formula, symmetry, method, volume [Å³ per atom], observed
cubic NiO6OsSr2, -, r2SCAN meta-GGA, 12.1, -
AgCoNa3O4, P1, r2SCAN meta-GGA, 14.6, -
MgMoO7W, R3, r²SCAN+U, 19.2, -
Ag2BaPbSe4, I222, r2SCAN meta-GGA, 29.2, -
Mo2ClF5, I-4m2, r²SCAN+U, 22.5, -
BiO4V, P3_221, GGA-PBE, 18.4, BiO4V (Pbcn): volume = 13.46 Å³/atom (diffraction)
H6Rb4Ru, Im-3m, r²SCAN+rVV10, 23.7, -
BiMn6O8, Fm-3m, r2SCAN meta-GGA, 12.0, -
Al2BeO4, P-4, GGA-PBE, 8.5, Al2BeO4 (Pnma): volume = 8.16 Å³/atom (diffraction)
RbK2FeF6, Fm-3m, r²SCAN+U, 18.4, -
NdOSbZn, P4/nmm, GGA-PBE, 21.2, -
Ge2IrNb2Ru, Pmc2_1, r2SCAN meta-GGA, 15.5, -
Cl3CrRb, Cmcm, r²SCANh, 26.7, -
ClO4Rb, I-42m, rev-vdW-DF2, 19.2, ClO4Rb (Pnma): volume = 16.82 Å³/atom (diffraction)
AlIr2Ti2, I4/mmm, r2SCAN meta-GGA, 14.5, -
H6IPSi, Cmc2_1, r²SCAN+D4, 16.7, -
Ag2Cs12S5, P-1, GGA-PBE, 53.4, -
LiPS4Zn, I-4, r2SCAN meta-GGA, 21.4, volume = 20.96 Å³/atom (diffraction)
Be4Co3Ru, Fmm2, r2SCAN meta-GGA, 9.4, -
CoCsI4Na, Pnma, r²SCAN+rVV10, 42.4, -
AuK, I4/mmm, rev-vdW-DF2, 47.3, -
CrF4, R-3, r2SCAN meta-GGA, 12.7, CrF4 (C2/c): volume = 12.42 Å³/atom (diffraction)
Fe3KO6, C2/m, r²SCAN+U, 14.4, -
MnFe2O4, Cm, r2SCAN meta-GGA, 10.7, MnFe2O4 (Fd-3m): volume = 10.96 Å³/atom (diffraction)
Ag3GdIn2, R3m, r2SCAN meta-GGA, 21.7, -
alpha-F2Pb, -, r2SCAN meta-GGA, 15.7, volume = 15.91 Å³/atom (diffraction)
As2HgLi4, Pmma, r2SCAN meta-GGA, 17.4, -
C2Cl2N2, R-3m, r²SCAN+D4, 19.4, C2Cl2N2 (Pmmn): volume = 21.63 Å³/atom (diffraction)
W, Im-3m, GGA-PBE, 16.1, "volume = 15.85 Å³/atom (298 K, diffraction)"
β-AgBiSe2, -, r²SCAN+rVV10, 24.4, volume = 24.77 Å³/atom (diffraction)
Ca3IMg2N3, R3m, GGA-PBE, 17.8, -
Fe3SiY2, P6_3/mmc, r2SCAN meta-GGA, 16.6, -